Computed values

- BaIn6 (space group R-3m): r2SCAN mean atomic volume 29.4 Å3/atom
- LaZnSbO (space group P4/nmm, no. 129): r²SCAN+rVV10 mean atomic volume 21.1 Å3/atom
- Mg2Rh5ZnB2 (space group P4/mbm): r2SCAN mean atomic volume 12.7 Å3/atom
- BaCdBO3 (space group R-3m): HSE06+D3 mean atomic volume 17.6 Å3/atom
- V₁₄OsSb (space group Pm3̄m, no. 221): PBEsol mean atomic volume 13.4 Å3/atom
- SeO₂ (space group Pbcm, no. 57): r²SCAN+rVV10 mean atomic volume 13.9 Å3/atom [experimental value: SeO2 (P42/mbc): volume 14.58 Å³/atom (139 K, diffraction)]
- MgZrNi₂Bi₂ (space group I4̄2d, no. 122): r²SCAN+rVV10 mean atomic volume 19.8 Å3/atom
- Rb₂Pt₃Te₄ (space group Fmmm, no. 69): r²SCAN+rVV10 mean atomic volume 31.0 Å3/atom